Simulation summary

Formula; Symmetry; Case; Functional; Remark; Result; expt.
Y₂Ag₅F₁₂; C2/m, monoclinic; -; r²SCAN and HSE06; has imaginary modes; "optical dielectric constant 3.01; index of refraction 1.73; birefringence δ 0.307; sub-bandgap reflectance 0.072; α_el 28.6 Å³ per formula unit; largest ω_LO among the polar modes 523 cm-1"; -
lead thiocyanate; C2/c, monoclinic; -; r²SCAN+rVV10; -; "Pb-projected mean phonon frequency 60 cm-1; C-projected mean phonon frequency 745 cm-1; N-projected mean phonon frequency 538 cm-1; S-projected mean phonon frequency 230 cm-1"; -
silver chromium diselenide; R3m, rhombohedral; -; r2SCAN meta-GGA; without LO-TO splitting; top zone-centre optical mode 285 cm-1; highest zone-centre phonon 263.7 cm⁻¹ (single crystal, in the basal plane, 14 K, infrared reflectivity)
ZnBeS₂; R3m, rhombohedral; at 300 kelvin; r2SCAN meta-GGA; -; "lattice contribution to the thermal conductivity parallel to a 28 W/(m·K); lattice thermal conductivity along the b axis 28 W/(m·K); κ_ph ∥ c 22 W/(m·K)"; -